| formula | symmetry | case | observed | method | remark | result |
|---|---|---|---|---|---|---|
| BaPdCuGa | R3m, rhombohedral | +1.5% biaxial strain in the (0001) plane | - | PET-OMAD-S (machine-learned potential) | - | strain energy 4.290 meV atom⁻¹; mean in-plane normal stress in the tension-positive convention 1.925 GPa |
| W₂PtPd₃ | Pmm2, orthorhombic | - | - | r²SCAN | - | DOS within ~0.2 eV of EF 0.538 states/eV per atom |
| ScZrRh₂ | Fm3̄m, cubic | - | - | LDA | - | volume per atom 16.3 A^3/atom |
| Mg3BN3 | P4/mmm | -1% biaxial strain in the (001) plane | - | LDA | - | calculated energy gap 0.39 eV |
| ScZr₂N₃ | Immm, orthorhombic | - | - | LDA | doubtful: it includes the strain energy of another functional's geometry | ΔEf -2.48 eV/atom |
| Mg₂FeH₆ | Fm3̄m, cubic | at 10 GPa | Mg2FeH6 (Fm-3m) at ambient pressure: volume 7.38 Å³/atom (diffraction) | r²SCAN | - | volume per atom 6.4 A^3/atom |
| KCaBN2 | I-4m2 | - | - | HSE | - | calculated energy gap 2.52 eV |
| YPd | Cmcm, orthorhombic | +2.4% uniaxial strain along [010] | - | MEAM (force field) | - | strain energy 6.821 meV atom⁻¹; σ_uniaxial (tensile > 0) 3.900 GPa |
| Y₃SiC | Pm3̄m, cubic | on the lattice of Sc3SiC | - | r²SCAN | without LO-TO splitting | highest phonon wavenumber at q = 0 (without LO–TO splitting) 604 1/cm |
| SrPb₂O₂I₂ | C2/m, monoclinic | - | - | r2SCAN+rVV10 | - | lowest Γ-point phonon frequency excluding acoustic modes (imaginary reported as negative) 40.53 1/cm |
| MgZnGe2As4 | Pc | - | - | PBEsol+D3(BJ) | - | ΔEf -0.09 eV/atom |
| Pb₂AlNbO₆ | P4/mmm, tetragonal | - | - | HSE | doubtful: it includes the strain energy of another functional's geometry | ΔEf -2.15 eV/atom |
| LiHgBiF₆ | P3, trigonal | - | - | r²SCAN | without LO-TO splitting | highest phonon wavenumber at q = 0 (without LO–TO splitting) 415 1/cm |
| Ag₂ZnPbS₄ | I4̄, tetragonal | -0.5% biaxial strain in the (001) plane | - | GGA-PBEsol | - | volume per atom 22.9 A^3/atom |
| Pd₂Au₂Zn | I4/mmm, tetragonal | - | - | WC | - | DOS within ~0.2 eV of EF 0.269 states/eV per atom |
| CaTiV₂O₈ | I4̄m2, tetragonal | on the lattice of CaZrV2O8 | - | PET-MAD-S 1.6 (machine-learned potential) | - | lowest Γ-point phonon frequency excluding acoustic modes (imaginary reported as negative) -133.6 1/cm |
| WSi | P4/nmm, tetragonal | - | - | WC | without LO-TO splitting | highest phonon wavenumber at q = 0 (without LO–TO splitting) 386 1/cm |
| YHfPt₄Ga₂ | P6̄m2, hexagonal | - | - | MS2 | - | DOS within ~0.2 eV of EF 0.475 states/eV per atom |
| Cu3Au-type TiIr₃ | - | - | - | GGA-PBEsol | - | room-temperature resistivity 11.5 μΩ cm |
| LiClF₂ | P6₃/mmc, hexagonal | - | - | LDA | - | calculated minimum direct band gap 0.849 eV |
| MgZr4Ag | P4/mmm | on the lattice of MgZr4Cu | - | r²SCAN | - | ρλ figure of merit for c-axis transport 23.72 10⁻¹⁶ Ω m² |
| CsAcTe2 | R-3m | - | - | r2SCAN+D3(BJ)-ATM | - | one-third of the trace of the high-frequency dielectric tensor 5.003; isotropically averaged refractive index n(λ → ∞) 2.237; birefringence (ne − no) -0.221 |
| Sn₃O₄ | P2₁/c, monoclinic | +3.6% biaxial strain in the (100) plane | - | r2SCAN+rVV10 | - | volume per atom 17.0 A^3/atom |
| Sr₂AlNbO₆ | Fm3̄m, cubic | - | - | WC | - | ΔEf -3.11 eV/atom |
| ZrPb₃O₈ | C222, orthorhombic | - | - | revTPSS | doubtful | hole effective mass (harmonic mean over directions) 2.862 m₀ |
| ordered Na₀.₄K₀.₆Br | C2/m, monoclinic | on the lattice of Na2Tl3Br5 | - | r²SCAN | - | static dielectric constant κ 6.5 |
| AgInSiS4 | I-4 | - | - | GGA-PBEsol | - | isotropically averaged refractive index n(λ → ∞) 2.601 |
| Pd₂AgZn | Fm3̄m, cubic | - | - | GGA-PBEsol | - | DOS within ~0.2 eV of EF 0.190 states/eV per atom; mean carrier speed at the Fermi energy 9.408 10⁵ m/s |
| ordered CdSn₀.₅Si₀.₅As₀.₅Sb₁.₅ | P1, triclinic | - | - | HISS | - | electron band mass 0.06 m₀ |
| Hf₂CrIn | P4/mmm, tetragonal | +1.6% uniaxial strain along [100] | - | r²SCAN | - | volume per atom 19.1 A^3/atom |
| Bi₂SbAsSe₂Te₄ | Pm, monoclinic | - | - | HSE06+D3(BJ) | - | electron band mass 0.16 m₀ |
| Al₃P₂Sb | I4̄m2, tetragonal | -1% biaxial strain in the (001) plane | - | GGA-PBEsol | - | strain energy 1.600 meV atom⁻¹; mean in-plane normal stress in the tension-positive convention -1.116 GPa |